DFT results

[PBEsol] GeTaCSn (space group P3m1, no. 156), at 3 GPa: dilatation ΔV/V = -2.884 %
[PBE] PtCoNi2 (space group R3m, no. 160): volume = 12.4 A^3/atom
[PET-OMat-S (machine-learned potential)] Ti3TaAl8 (space group Imm2, no. 44), -2% biaxial strain in the (010) plane: energy difference ΔE with respect to the unstrained lattice = 8.431 meV per atom, average in-plane stress (σxx + σyy)/2 (tensile > 0) = -4.335 GPa
[r2SCAN+rVV10] LiAlBr4, sheet: ionization potential (IP) = 7.19 eV
[PET-OMat-S (machine-learned potential)] Co2Al3 (space group R-3m): C44 = 56.51 GPa, Poisson's ratio (Hill) = 0.302, longitudinal wave velocity of the polycrystalline aggregate = 6.339 km s⁻¹, polycrystalline transverse sound velocity = 3.375 km s⁻¹, θD from elastic constants = 476.0 K
[PBEsol] RuV3O8 (space group Cmmm, no. 65), -0.5% uniaxial strain along [001]: density of states N(E) averaged over approximately EF ± 0.4 eV = 0.549 states/eV per atom, degree of spin polarisation around EF = 40.22 %, maximum local spin moment = 0.511 μ_B
[PET-OMat-S (machine-learned potential)] Pb5HgSTe5 (space group Cm, no. 8): volume = 40.6 A^3/atom
[RPBE] NbMo5 (space group Cmmm), +2% biaxial strain in the (001) plane, other dimensions held: density of states N(E) averaged over approximately EF ± 0.2 eV = 0.556 states/eV per atom
[MEAM (force field)] Ir (space group P63/mmc, no. 194): energy relative to the face-centred cubic (fcc) structure = 20.07 meV per atom
[PBEsol] NaKTa2O6 (space group R3), at 2 GPa (remark: doubtful): orientationally averaged effective hole mass (harmonic average) = 1.851 m0
[PET-OMAD-S (machine-learned potential)] Y6InC2Pb (space group P4/mmm, no. 123): bulk elastic modulus = 78 GPa
[r2SCAN+rVV10] L12-ordered Fe3Pt: density of states N(E) averaged over approximately EF ± 0.2 eV = 0.974 states/eV per atom, ⟨vF⟩ = 3.099 10⁵ m/s, degree of spin polarisation around EF = -69.16 %, maximum local spin moment = 2.959 μ_B [observed: ordered moment 2.7 μB (ordered fcc, for Fe)]
[PBE+U] Li3NiB3O7 (space group P-1, no. 2): volume = 9.6 A^3/atom
[WC] L12 Ni3Fe (space group Pm-3m, no. 221), at 7.5 GPa: density of states N(E) averaged over approximately EF ± 0.2 eV = 0.694 states/eV per atom, ⟨vF⟩ = 3.142 10⁵ m/s, degree of spin polarisation around EF = -56.42 %, maximum local spin moment = 2.857 μ_B [observed: Ni3Fe (Pm-3m) at ambient pressure: ordered moment 2.97 μB (for Fe, neutron diffraction)]
[PBE] KMnI3 (space group P63/mmc, no. 194): magnetization M = 0.00 Bohr magnetons per atom
[PBEsol] BaSrZnAs2 (space group P3m1, no. 156): volume = 28.5 A^3/atom